First-principles data

Formula, Symmetry, System, measured, Functional, B_0 [GPa]
NbAs, No. 109, with the lattice vectors of NbP, "NbAs (tetragonal, I41md): bulk modulus = 180 GPa (high-pressure XRD)", SevenNet-l3i5 (machine-learned potential), 284
Ti3Ru2Al3, Pmm2, -, -, PET-OMat-S (machine-learned potential), 143